DFT results

We ran PET-OMat-S (machine-learned potential) on Sc3CoIn2 (space group P4/mmm) (+2.4% biaxial strain in the (110) plane) and found that its V/N is 20.7 Å³ per atom.
When RbCaAt3 (space group P63/mmc) is calculated with PET-MAD-S 1.6 (machine-learned potential), the V/N is 48.8 Å³ per atom.
When Ta2Ru3IrAl2 (space group P4mm, No. 99) is calculated with DFT-PBEsol, the V/N is 14.4 Å³ per atom.
We ran r2SCAN+D3(BJ) on CIN (space group R3m) (at 2 GPa) and found that its V/N is 22.0 Å³ per atom.
Measurements on unstrained ZnTe (F-43m) find a volume of 28.22 Å³/atom (diffraction). When zinc-blende ZnTe (+1.5% biaxial strain in the (111) plane) is calculated with Stillinger-Weber (force field), the V/N is 28.9 Å³ per atom.
When cubic double perovskite strontium aluminum tantalate is calculated with MS2, the V/N is 11.8 Å³ per atom.
When Mg6HfO8 (space group Fm-3m, No. 225) is calculated with HISS, the V/N is 10.4 Å³ per atom.
We ran PBEsol+D3(BJ) on CsRb3Se2 (space group P-4m2, No. 115) and found that its V/N is 40.9 Å³ per atom.
Measurements on unstrained BaSiF6 (R-3m) find a volume of 13.08 Å³/atom (diffraction). When barium hexafluorosilicate (BaSiF6) (space group Fm-3m, No. 225) (+1.5% biaxial strain in the (001) plane) is calculated with vdW-DF-cx, the V/N is 20.3 Å³ per atom.
We ran DFT-PBEsol on Ga2Al3As3Sb2 (space group Imm2) (-1.5% biaxial strain in the (001) plane) and found that its V/N is 24.8 Å³ per atom.
We ran vdW-DF2 on PtNiCu2 (space group I4/mmm, No. 139) and found that its V/N is 14.0 Å³ per atom.
We ran DFT-PBEsol on Hf2Pt2ZnHg (space group P-1, No. 2) and found that its V/N is 17.6 Å³ per atom.